r2SCAN+rVV10 gives thiophene adsorbed on bare TiN(100) slab (1.16 nm² supercell) a change in the cell's dipole moment on adsorption (positive if its positive end points outward) of -0.33 e Å, a change in work function on adsorption of 0.49 eV, a zero-point correction to the adsorption energy of -0.02 eV and a harmonic entropy of adsorption (250 °C, 1 bar) of -191 J/(mol K).
r2SCAN+rVV10 gives monoclinic (P21/c) ZrO2 with Ba on 3.12% of the cation sites and compensating vacancies on 1.56% of the O sites (clamped to the polar phase's (001) plane at +1% biaxial strain, in its own lowest orientation, one quasi-random Zr31BaO63 cell) (remark: not checked against measurements) an energy relative to the polar Pca21 film of -20.7 meV per formula unit.
rev-vdW-DF2 on r2SCAN+rVV10 geometries gives one H2 molecule in low-density a-SiO$_2$ (remark: not checked against measurements; the glass is a bond-switching model; in some cells the top is approximate, as no saddle converged, or one of the path's saddles is unconfirmed, so the barrier may be too low) a barrier to permeation (highest point of the easiest path through the glass, relative to the free gas, median over 5 cells) of -0.03 eV and a barrier to diffusion (highest point of the easiest path through the glass, relative to the lowest site, median over 5 cells) of 0.09 eV.
RPBE gives adsorbed O atom on the bare (110) surface of RuO$_2$ (0.85 adsorbates per nm²) (remark: may include a change of the slab's magnetic state; the slab's magnetism is unchecked) a shortest bond from adsorbate O to surface Ru of 1.71 Å.
rev-vdW-DF2 gives the sublimation Hf2(C6H18N4Si)2(NMe2)4(s) → Hf2(C6H18N4Si)2(NMe2)4(g) (C6H18N4Si has SMILES CN(C)[Si]([N-2])(N(C)C)N(C)C) (molecular crystal, sp. gr. P21/c, Z(primitive) = 2) (remark: this method missed its lab check on differences between like compounds) a change in zero-point energy on sublimation of -5.2 kJ/mol.
r2SCAN molecular dynamics predicts that one impact of a neutral 35 eV Ar atom on HfO$_2$(-111) (monoclinic, clean surface) (incident along the normal, aimed at a point 0.1 Å from the highest Hf atom, on a line that passes 1.69 Å from O at the top and 0.10 Å from Hf 0.9 Å below the top, slab at 0 K) (remark: one trajectory, not a mean) has a kinetic energy of the atoms that stay (at the run's end, after 191 fs) of 7.54 eV, a gain in potential energy (at the run's end, after 191 fs) of 11.18 eV and an energy carried off by the damping that stands for the surrounding solid (at the run's end, after 191 fs) of 1.17 eV.
r2SCAN-D4/SMD//B3LYP-D4 gives Si-O bond breaking by HF(aq) together with H$_3$O⁺(aq) in a cluster model of HSQ (SiH$_2$(OSiH$_3$)-OSiH$_3$) (associative mechanism, 3 additional explicit waters, preformed etchant complex at 1 mol/L) (remark: this method missed its lab check) a Gibbs energy of the reactant complex relative to the separated reactants (25 °C) of 37.5 kJ/mol, a Gibbs energy of the first transition state relative to the separated reactants (Si-F forms and 2 H transfers, 25 °C) of 62.9 kJ/mol, a Gibbs energy of the first intermediate relative to the separated reactants (adduct, 25 °C) of 54.2 kJ/mol, a Gibbs energy of the second intermediate relative to the separated reactants (adduct, 25 °C) of 43.8 kJ/mol, a Gibbs energy of the third transition state relative to the separated reactants (Si-O breaks and 3 H transfers, 25 °C) of 57.8 kJ/mol and a Gibbs energy of the product complex relative to the separated reactants (25 °C) of 26.8 kJ/mol.
r2SCAN+rVV10 gives the reaction Si-O + HCl → Si-Cl + H-O of one molecule with one Si-O bond in amorphous carbon-doped silicon oxide (SiCOH) with a methyl/Si molar ratio of two thirds (represented by Si$_{27}$C$_{18}$O$_{45}$H$_{54}$) (at a typical Si–O–Si linkage of 145°, breaking bond 1.62 Å, target Si bonded to 4 O, leaving O to 2 Si) (remark: the glass is a bond-switching model) a zero-point correction to the energy of the molecule beside the bond before it reacts (relative to the free gas and the empty glass) of 0.05 eV and a zero-point correction to the reaction energy (from the free gas and the empty glass) of 0.13 eV.
r²SCAN predicts that a N interstitial (N$_\text{i}$) in diamond (carbon) (neutral charge state with 1 unpaired electron) has a distance from N to C (the nearest C) of 1.27 Å, a stretching force constant between N and C (the nearest C) of 65.3 eV/Å², a distance from N to C (the 2nd to 3rd nearest C) of 1.38 Å and a stretching force constant between N and C (the 2nd to 3rd nearest C) of 29.6 eV/Å².
r2SCAN+rVV10//rev-vdW-DF2 gives the reaction TiCpCl3(g) + 4 SiH2I2(g) → TiSi2(s) + CpH(g) + 3/2 SiCl2(g) + 1/2 SiI2(g) + 7 HI(g) (remark: this method missed its lab check, putting depositions too far uphill) an electronic reaction energy of 9.00 eV, a reaction free energy with each gas at 1 bar (200 °C) of 5.50 eV, a reaction free energy with each gas at 1 bar (300 °C) of 4.85 eV and a reaction free energy with each gas at 1 bar (400 °C) of 4.20 eV.
r2SCAN+rVV10 gives a 4-layer stack of WSi2N4 in AbBcBbA BcCaCcB CaAbAaC AbBcBbA stacking (sites lettered from the bottom, anions in capitals) (remark: not checked against measurements) a valence band maximum relative to the vacuum above (at Γ) of -4.807 eV, a share of the valence band maximum on layer 1 from the bottom of 90 %, a share of the valence band maximum on layer 2 from the bottom of 10 %, a share of the valence band maximum on layer 3 from the bottom of 0.00 %, a share of the valence band maximum on layer 4 from the bottom of 0.00 % and a conduction band minimum relative to the vacuum above (at K) of -2.960 eV.
r2SCAN-D4//ωB97X-D3(BJ) predicts that the gas-phase dissociative ionization e⁻ + GeMe3(acac) → GeMe2(acac)⁺ + CH3 + 2 e⁻ (acac: acetylacetonato) (remark: not checked against measurements) has a thermochemical threshold energy at 0 K of 7.33 eV.
optB88-vdW//rev-vdW-DF2 predicts that the reaction TiH(N(CH3)2)2Cl* + H* → Ti(N(CH3)2)2Cl* + H2* on Al-terminated γ-TiAl(110) (remark: this method puts whole depositions too far uphill) has a reaction energy (each species adsorbed separately) of 0.97 eV.
optB88-vdW//rev-vdW-DF2 predicts that BH$_3$* + F* → BH$_2$* + HF* on Mo(321) (remark: the same calculation in rev-vdW-DF2 missed its lab check) has an activation barrier from the separately adsorbed reactants of 1.80 eV.
r2SCAN+rVV10 gives a 4-atom Co cluster on bare cubic TaN(100), distorted (lowest form found, unreacted with the surface) (remark: this method missed its lab check; the slab's magnetism may be an artefact; a soft, vacancy-free slab, unlike the real crystal; the flat form isn't level; the reference is hcp Co, though this method puts fcc lower) an energy per atom relative to the bulk metal of 1.36 eV.
r²SCAN predicts that an In atom (neighbours O at 2.12, 2.12, 2.15, 2.17 and 2.24 Å; nearest metal In at 2.98 Å; 2.57 Å from the defect) at an O vacancy (charge +1; the missing O was bonded to 3 In and 1 Zn; nearest metals Zn at 2.0 Å, In at 2.1 Å, In at 2.6 Å, In at 3.1 Å and Zn at 3.6 Å) in amorphous phase of In-Ga-Zn-O with 4:2:3 cation stoichiometry (remark: a learned potential made the glass; it may ionize in a larger cell; this form is never the stable one in HSE06) has a net s spin on the atom (in its PAW sphere) of 0.008 electrons, a net p spin on the atom (in its PAW sphere) of 0.003 electrons and a net d spin on the atom (in its PAW sphere) of 0.001 electrons.
RPBE//rev-vdW-DF2 predicts that the reaction Ir(MeCp)(cod)* + H* → Ir(cod)* + MeCpH* on Ir(211) (MeCpH: 1-methylcyclopentadiene, cod: 1,5-cyclooctadiene) (remark: a much lower path may exist) has an activation barrier from the separately adsorbed reactants of 1.55 eV.
RPBE predicts that the jump of one host Al atom into a neighboring Al vacancy in Al$_3$Ir (P6$_3$/mmc) (Al(4f) → equivalent Al(4f), d = 2.64 Å, jump vector (0, 0, 0.34) in units of a, b, c) (remark: not checked against measurements; the lattice has imaginary phonons in one or more functionals; sensitive to the k-points) has an energy barrier of 0.58 eV.
r²SCAN predicts that PdBi (P6$_3$/mmc) has a lattice constant a of 4.266 Å and a lattice constant c of 5.744 Å. When it is measured, a = 4.23, c = 5.69 Å (diffraction).
HSE06 at r2SCAN's lattice predicts that C on Al's site next to N on O's site in α-Al2O3 (R-3c) (charge 0, C1 symmetry, local vibrational mode: the 3rd highest of 3) (remark: its lab check passed, but had no case like this) has a harmonic wavenumber of 1022 cm-1.
scalar-relativistic r2SCAN predicts that a free pair of neutral krypton and rubidium atoms (different orbitals for different spins, lowest state found) has a net number of unpaired spins (3.5 Å apart) of 1 and a net number of unpaired spins (3.75 Å apart) of 1.
HSE06 on r2SCAN geometries predicts that an In atom (with a share of the trapped electrons; neighbours O at 2.13, 2.14 and 2.53 Å; nearest metal Ga at 2.77 Å; 3.12 Å from the defect) at interstitial H (charge -1; as a hydroxyl; nearest metals Ga at 2.4 Å, Zn at 2.5 Å, In at 3.1 Å, Ga at 3.4 Å and Zn at 3.6 Å) in amorphous InGaZnO4 of low density (5.53 g/cm³) (remark: such values missed their lab check, which had only other elements; a learned potential made the glass; metals trap two of the electrons, and in HSE06 such forms are almost never as stable as charge +1; includes a lasting rearrangement of the glass) has a quadrupole coupling C_Q of ¹¹⁵In of 403 MHz and a field-gradient asymmetry η of 0.68.
PBE0-D3(BJ)/SMD//B3LYP-D4 predicts that Ge(OSiH$_3$)$_3$-SiH$_3$ + OH⁻(aq) (Ge–Si cleavage, cluster model of SiGe under native oxide) (extra explicit waters: 3, etchant: 1 M, mechanism: associative) (remark: this method missed its lab check; in ωB97M-V/SMD it lies below a neighboring minimum, so is no barrier from that side) has a Gibbs energy of the first transition state relative to the separated reactants (Ge-O forms and H transfer, 25 °C) of 39.1 kJ/mol.
HSE predicts that a-In-Zn-O (In:Zn = 1:3) containing an O_i defect (at a site where it relaxes in charge state 0 to a peroxide ion, with O–Zn bonds of 1.98, 2.04 and 2.42 Å on one O and 1.98 and 2.04 Å on the other) (remark: a learned potential made the glass; not checked against measurements, and a related check on crystals missed; one site in one model) has a transition level above valence band (0/-2) of 1.73 eV.